According to r2SCAN+rVV10, Cs2ScTiO3N (P21/m, no. 11) has a magnetization M of 0.00 μ_B/atom.
According to a hydrogen-like model (on r2SCAN+rVV10's band mass), interstitial H in TlDy2InSe4 (R-3m) (remark: a hydrogen-like estimate; 4f levels left out) has an acceptor level position above E_v of 0.01 eV and a depth ΔE of the deepest defect level from the closer of E_c and E_v of 0.01 eV.
According to r²SCAN, the (10-11) surface of TbIr3B2 (P6/mmm) (another cut) has a surface energy of 1.96 J m⁻².
At the HSE06 level, TlScO3 (R-3) shows an E_f of -2.11 eV/atom.
According to r²SCAN, Ga3AlO6 (Ia-3) has a magnetization M of 0.00 μ_B/atom.
According to r²SCAN, RuO2 (I41/amd) has a magnetization M of 0.00 μ_B/atom.
At the r2SCAN+rVV10 level, Ta2VO6 (P42/mnm) shows a crystal density of 8.21 g/cm³, an energy relative to competing phases of -43 meV per atom and a cohesion energy of 7.32 eV/atom.
At the r2SCAN+rVV10 level, V_{Cu}⁰ in chalcopyrite CuInTe2 shows a vacancy-induced Δμ_tot of 0.00 μ_B.
At the r2SCANh level, Cu16CdGa15Se16S15At (P1) shows a crystal density of 5.20 g/cm³ and an energy relative to competing phases of 23 meV per atom.
According to HSE06, BaAgHgAlS4 (I-4, no. 82) has a computed minimum vertical gap between the valence and conduction bands of 1.98 eV, a computed band gap including spin-orbit coupling of 1.24 eV, a crystal density of 5.17 g/cm³ and an energy relative to competing phases of 22 meV per atom.
At the HSE06 level, HoWO4Cl (C2/m, no. 12) (remark: 4f levels left out) shows a computed minimum vertical gap between the valence and conduction bands of 4.84 eV and a computed band gap including spin-orbit coupling of 4.42 eV.
Experimentally, CaCd2P2 (P-3m1) has a volume of 22.28 Å³/atom (diffraction). According to r2SCAN+rVV10, CaCd2P2 (P-3m1, no. 164) has a mean atomic volume of 22.1 A^3/atom.
At the r²SCAN level, LaCdAsO (R-3m, no. 166) shows a magnetization M of 0.00 μ_B/atom.
According to r2SCAN+rVV10, NbTe4 (P4/ncc, no. 130) has a magnetization M of 0.00 μ_B/atom.
According to r2SCAN+rVV10, Ti4BN2 (Cmcm, no. 63) has a degree of elongation of the equilibrium particle shape of 1.07, an equilibrium morphology flatness of 1.04, a Wulff area ratio A_{hkl}/A_total for the dominant form of 49 %, a ⟨γ⟩_Wulff of 2.60 J m⁻², an E_form (5 nm NP) of -1.248 eV/atom and a sphericity Ψ of the equilibrium particle shape of 0.90.
At the r²SCAN level, Sb2SiO5 (C2/c, no. 15) shows a mean atomic volume of 14.0 A^3/atom.
According to LDA against the same mixture relaxed again, Mg5Tc2N8 (Pm, no. 6) (compare: mixture) has a LDA energy relative to the mixture of competing phases of 79 meV per atom.
At the r²SCAN level, Fe3Zn2B (P4132, no. 213) shows an E_f of -0.04 eV/atom.
According to an optimally tuned hybrid with spin-orbit coupling, Al32AsP31 (P-43m, no. 215) has a computed bandgap energy of 2.55 eV.
According to r²SCAN, LiY9C6 (P-31m, no. 162) has a crystal density of 4.21 g/cm³, an energy relative to competing phases of 79 meV per atom, a cohesion energy of 5.60 eV/atom and a density of states at the Fermi level of 0.23 per eV per atom.
According to r²SCAN, MnFe5Al6 (Cmmm, no. 65) has a K_0 of 133 GPa.
According to r²SCAN, Ag2BeSiSe4 (I-4, no. 82) has a crystal density of 5.29 g/cm³, an energy relative to competing phases of 17 meV per atom and a cohesion energy of 3.52 eV/atom.
According to HSEsol, Y2Cu5Be2Al3 (C2/m, no. 12) has a mean atomic volume of 14.7 A^3/atom.
At the DD-RSH-CAM level, SbSi6N7 (P31c) shows a bandgap calculated with the DD-RSH-CAM functional of 3.97 eV.
According to the study of doping limits (r2SCAN, against HSE06's band edges), Pr2SeS2 (I-42d, no. 122) has an n-type doping limit (E_CBM − E_F) of -0.34 eV and a p-type Fermi-level pinning energy above the valence-band maximum of 0.98 eV.
At the the study of a defect (r2SCAN, against HSE06's band edges) level, N on O's site in delafossite LaCuO2 (R-3m) shows a defect formation energy at mid-gap under the most favorable growth conditions of 3.72 eV.
At the r2SCAN+rVV10 level, the (10-10) face of ZnSnN2 (P31m, no. 157) shows an ionization energy of 4.88 eV.
According to r²SCAN, GdCuAuGe24Si32P5 (P1, no. 1) (remark: the magnetic order is undecided) has a magnetization M of 0.11 μ_B/atom.
According to r²SCAN, the (001) face of NiRu (Pmmn, no. 59) has a surface energy of 2.64 J m⁻².
At the r²SCAN level, Rb2CaO2 (Pbcn, no. 60) shows a shear modulus G of 14 GPa and an elastic modulus (E) of 38 GPa.
At the r2SCAN+rVV10 level, Tl4SiCS6 (P-1, no. 2) shows a K_0 of 19 GPa.
According to r²SCAN, the (100) surface of LiPt2Be (Fm-3m) has a surface energy of 1.77 J m⁻².